A sheet of SnGeSe2 in Pmc21 (2 layers) was studied in HSE06@PBE (remark: doubtful), where its electron affinity equals 3.76 eV. Within r2SCAN meta-GGA, substitutional titanium on the chromium site (TiCr) in monoclinic LiCrS2 in C2/m, monoclinic (sublattice concentration 1/8) is found to have a net spin moment of the cell of 2 μB and a largest spin moment on one atom of 2.800 μB. Within GGA-PBEsol, a (110)-oriented film of MnRh (about 8 Å thick, with rhenium in place of the outermost manganese) is found to have a net magnetic moment of 0.71 μB/atom. Within GGA-PBEsol, a (110)-oriented cubic LuNiZnIn surface in F-43m, cubic (film 4.6 angstroms in thickness) (remark: doubtful) is found to have a density of states within about 0.2 eV of the Fermi level of 0.670 states/eV per atom. Within HSE06@PBE, orthorhombic HfO2 in Pbca, orthorhombic is found to have a calculated smallest direct gap of 5.793 eV. As measured, HfO2 (phase not stated) has a smallest direct gap of 5.9 eV. Within RPBE, VN in P63/mmc is found to have a volume of 8.9 Å³/atom. When VN (Fm-3m) is measured, the volume is 8.79 Å³/atom (diffraction). Within r2SCAN+rVV10, the neutral titanium vacancy (VTi) (site 3 of 3) in tetragonal Ba2SrTi3O9 in P4mm, tetragonal (calculated in a cell of 30 atoms) is found to have a net spin moment of the cell of 3.948 μB and a largest spin moment on one atom of 0.489 μB. The (11-20) surface of Al2PAs in P3m1 (7.9 Å film) was studied in GGA-PBE, where its electron affinity equals 3.84 eV. monoclinic Ta2NbWO6 in Cm, monoclinic was studied in PET-MAD-S 1.6 (machine-learned potential), where its transverse speed of sound in a polycrystal equals 3.161 km/s and its elastic Debye temperature equals 467.2 K. The (11-20) surface of HgZnSeTe in P3m1 (8.6 Å film) was studied in LAK, where its ionization energy equals 5.65 eV. orthorhombic perovskite BaTiO3 was studied in GGA-PBE, where its lattice constant a equals 3.977 Å, its lattice constant b equals 5.799 Å and its lattice constant c equals 5.851 Å. When BaTiO3 (Amm2) is measured, a = 3.983, b = 5.675, c = 5.692 Å (neutron diffraction, on the paper's own axes). Within RPBE, the (100) surface of W3Ge2Si4 in C2/m (6.0 Å film) is found to have a work function of 4.73 eV. Within PBE+D3(BJ), a freestanding sheet of trigonal CuI in P3m1, trigonal (3-layer) is found to have a mean distance to the nearest neighbour of 2.607 Å, a height between the outermost atoms of 18.16 Å and a mean spacing of the layers of 7.135 Å. Substitutional bismuth on the sulfur site (BiS) in 2H-MoS2 (+3.6% (0001) epitaxial strain, dopant fraction 1/16) was studied in HSE06 hybrid DFT, where its calculated gap between filled and empty levels equals 0.000 eV. A sheet of ZrSnS2Se2 in Cm (1 layer) was studied in PET-MAD-S 1.6 (machine-learned potential) (remark: doubtful: it includes the strain energy of another functional's geometry), where its formation energy equals -1.02 eV/atom. The neutral germanium vacancy (VGe) (next to 4 Si) in trigonal SnSi2Ge3 in P3m1, trigonal (24-atom cell, chemical potentials of the pure elements) was studied in GGA-PBE, where its formation energy equals 2.37 eV. monoclinic Hf5Zr2NbN8 in Pm, monoclinic was studied in RPBE (remark: doubtful: it includes the strain energy of another functional's geometry), where its formation energy equals -1.45 eV/atom. Within PET-MAD-S 1.6 (machine-learned potential), tetragonal Zr3Si in P42/n, tetragonal is found to have a formation energy of -0.61 eV/atom. Experiment gives it a formation enthalpy of -52 kcal/mol (single crystal, 298.15 K). A (11-20)-oriented film of WTiC2 (thickness ≈ 8 Å, indexed as {110} in the underlying cubic cell) was studied in GGA-PBE, where its density of states within about 0.2 eV of the Fermi level equals 0.509 states/eV per atom. Within r2SCAN+rVV10, a (001)-oriented monoclinic MgPb surface in C2/m, monoclinic (film 5.4 angstroms in thickness) (remark: doubtful: it includes the strain energy of another functional's geometry) is found to have a surface energy of 0.49 J/m2. tetragonal Ni6SiSe2 in I4mm, tetragonal was studied in GGA-PBEsol, where its lattice constant a equals 3.534 Å, its lattice constant c equals 18.12 Å, its density equals 7.896 g/cm³, its mean distance to the nearest neighbour equals 2.361 Å and its shortest distance between two atoms equals 2.264 Å. Within MACE-MPA-0 (machine-learned potential), substitutional aluminum on the indium site (AlIn) in tetragonal ordered Sc0.75In0.25N in I4/mmm, tetragonal (sublattice concentration 1/4) is found to have a substitution energy of -2.41 eV. The (010) surface of GeSiO4 in Cmmm (15.3 Å film) was studied in rigid-ion Morse (force field), where its surface energy equals 1.89 J/m2. The (11-20) surface of AuCd in P-6m2 (9.1 Å film) was studied in PBE+D3, where its work function equals 4.20 eV.